Computed values

Crystal & Space group & Case & Method & Remark & Result & observed \\
\hline
ordered Hg$_{0.375}$Zn$_{0.625}$S$_{0.625}$Se$_{0.375}$ & P3m1, No. 156 & I$_{Se}$ center (next to 4 Hg), 1 of 9 replaced & r²SCAN+D3(BJ) & - & substitutional energy 0.6 eV & - \\
(100)-oriented Cs$_{2}$TiBr$_{5}$I surface & I4mm, No. 107 & 3.8-Å-thick slab & HSE & - & ionisation energy 6.6 eV & - \\
(010)-oriented TiBi$_{2}$ surface & Fddd, No. 70 & 7.6-Å-thick slab & r²SCAN+D3(BJ)-ATM & - & electron work function 4.1 eV & - \\
HfIr$_{6}$Ga$_{5}$ & Immm, No. 71 & Ir$_{Ga}^{0}$ center (next to 4 Ga, 2 Hf and 8 Ir), cell size N$_{atoms}$ = 24 & r²SCAN & - & mean radial shift ⟨Δr⟩ of the defect's first neighbours (negative if inward) 0.003 Å; maximum host-atom displacement Δr$_{max}$ 0.057 Å & - \\
In3GaAl2N6 & R3 & Si substituting for Ga, 1 in 4 & r²SCAN & - & lattice parameter a 5.740 Å; lattice constant c 16.47 Å; doped-site bond distance d$_{avg}$, averaged over the 4 nearest neighbours 1.820 Å; volume change per atom -0.309 % & - \\
ordered InSe$_{0.875}$S$_{0.125}$ & P3m1, No. 156 & Vac$_{In}^{0}$ center (site 2 of 8), 48-atom cell, chemical potentials of the pure elements & r²SCAN+D3(BJ) & - & formation energy 2.9 eV & - \\
TaW$_{3}$S$_{7}$Te & P1, No. 1 & I$_{S}$ center (site 3 of 7), 1 of 14 replaced & optB88-vdW & - & electronic density of states near the Fermi level (within about 0.4 eV) 0.193 states/eV per atom & - \\
CaSb$_{2}$F$_{12}$ & P$\bar{1}$, No. 2 & - & r²SCAN+rVV10 & - & calculated E$_{g}$ 5.9 eV & - \\
(110)-oriented V$_{4}$CrMn$_{3}$ surface & P4/mmm, No. 123 & 6.0-Å-thick slab & r²SCAN & doubtful & electron work function 4.8 eV & - \\
Li$_{8}$Pb$_{3}$ & C2/m, No. 12 & - & r²SCAN+rVV10+SOC & - & cell volume per atom 18 Å³ per atom & Li8Pb3 (R-3m): volume 19.03 Å³/atom (diffraction) \\
Hf$_{4}$AuZnN$_{2}$ & P$\bar{6}$m2, No. 187 & - & PET-MAD-S 1.6 (machine-learned potential) & - & cell volume per atom 16 Å³ per atom & - \\
CsCl-type RuSi & - & Mn$_{Ru}$ center, 1 of 16 replaced & HSE & - & substitutional energy 2.3 eV & - \\
Mg$_{2}$CuGaSe$_{4}$ & I$\bar{4}$2m, No. 121 & I$_{Se}$ center, 1 of 20 replaced & PBEsol+D3(BJ) & doubtful: the moment doesn't fit the electron count, so bands are partly filled on this k-mesh & total spin moment m$_{s}$ of the cell 0.889 μ_B; largest local magnetic moment (spin contribution) 0.247 μ_B & - \\
(100)-oriented β-AgGaO$_{2}$ surface & - & 8.2-Å-thick slab & r²SCAN+rVV10 & - & electron affinity 5.1 eV & - \\
(100)-oriented LiZnPO$_{4}$ surface & I$\bar{4}$, No. 82 & 11.8-Å-thick slab & optB88-vdW & - & electron affinity 3.7 eV & - \\
W2As3 & C2/m & Ir substituting for W (8-fold site), 1 in 12 & r²SCAN & - & electronic density of states near the Fermi level (within about 0.4 eV) 0.346 states/eV per atom & - \\